Simulation summary

Within r2SCAN meta-GGA, GaAl6PAs6 (Cm) is found to have an atomic volume of 22.5 Å³/atom.
CuGaS₂ (P3m1) (ε_biax = -1.5% in the (0001) plane) was studied in DFT (PBE), where its atomic volume equals 19.3 Å³/atom. Experimentally, unstrained CuGaS2 (I-42d) has a volume of 18.75 Å³/atom (diffraction).
Within SevenNet-l3i5 (machine-learned potential), paraelectric LiTaO₃ (uniaxially strained by -2.25% along [11̄00]) is found to have an atomic volume of 10.9 Å³/atom. When unstrained LiTaO3 (R3c) is measured, the volume is 10.57 Å³/atom (293 K, diffraction).
B1 HfC was studied in DFT (PBEsol), where its atomic volume equals 12.3 Å³/atom.
Within DFT-LDA, ordered KTa₀.₅Nb₀.₅O₃ (P4/mmm) (uniaxially strained by +1.5% along [100]) is found to have an atomic volume of 12.5 Å³/atom.
ordered InP₀.₂As₀.₈ (I4̄m2) was studied in optB86b-vdW, where its atomic volume equals 28.4 Å³/atom.
Within DFT (PBEsol), CuPt-ordered Ga2AsSb (R3m) is found to have an atomic volume of 25.6 Å³/atom.
RuO₄ (C2/c) was studied in PET-OMat-S+D3(BJ) (machine-learned potential), where its atomic volume equals 15.7 Å³/atom.
Within DFT-LDA, ordered Ba₀.₅Ca₀.₅ZrO₃ (Pm) is found to have an atomic volume of 14.1 Å³/atom.
LiBiHfPbO6 (F-43m) (at 9 GPa) was studied in r2SCAN meta-GGA, where its atomic volume equals 13.3 Å³/atom.
Within Stillinger-Weber (force field), ordered Cd₀.₅Zn₀.₅Se (Cm) (ε_biax = -2.4% in the (001) plane) is found to have an atomic volume of 24.4 Å³/atom.
double perovskite Ba₂FeWO₆ (Fm3̄m) (ε_biax = +1% in the (001) plane) was studied in DFT (PBEsol), where its atomic volume equals 13.3 Å³/atom. Experimentally, unstrained Ba2FeWO6 (Fm-3m) has a volume of 13.46 Å³/atom (diffraction).